Calculated properties

Calculations on MnTa7Nb8S8 in P4mm with vdW-DF3-opt2 yield a volume of 16.6 Å³ per atom. Calculations on silicon(IV) sulfide (SiS2) in P42/nmc with r2SCAN+rVV10 yield a volume of 20.9 Å³ per atom. Experimentally, SiS2 (I-42d) has a volume of 21.34 Å³/atom (diffraction). Calculations on YMn3Ga2 in P6/mmm with r2SCAN meta-GGA yield a volume of 17.6 Å³ per atom. Calculations on Mg7Cd2Fe21O39N in Cm with r2SCAN meta-GGA yield a volume of 10.9 Å³ per atom. Calculations on Ti2VNi9 in P-6m2 with r2SCAN meta-GGA yield a volume of 11.2 Å³ per atom. Calculations on NaSr5Ni5O15 in C2 with r2SCAN+U yield a volume of 12.2 Å³ per atom. With r2SCAN meta-GGA, we obtain for V3Co2Si in Fd-3m a volume of 12.2 Å³ per atom. With r2SCAN+U, we obtain for MgW2O6 in C2/m a volume of 12.2 Å³ per atom. With r2SCAN0, we obtain for Li3AlF6 in P21/c a volume of 8.9 Å³ per atom. With r2SCAN meta-GGA, we obtain for TiNi2Si2Bi in Pm a volume of 16.6 Å³ per atom. With r2SCAN meta-GGA, we obtain for chromium mononitride (CrN) in Pm-3m a volume of 9.3 Å³ per atom. Experiment gives CrN (Fm-3m) a volume of 8.92 Å³/atom (diffraction). Calculations on HfAgSn2 in C2 with r2SCAN meta-GGA yield a volume of 21.3 Å³ per atom. With r2SCAN meta-GGA, we obtain for Cs4WS5 in P21 a volume of 41.5 Å³ per atom. Calculations on Sr2Ca3O5 in C2/m with r2SCAN meta-GGA yield a volume of 15.2 Å³ per atom. With r2SCAN meta-GGA, we obtain for BaCr2S5 in Fd-3m a volume of 25.1 Å³ per atom. Calculations on NiRh2Sb3 in P21/m (no spin) with r2SCAN+rVV10 yield a volume of 18.0 Å³ per atom.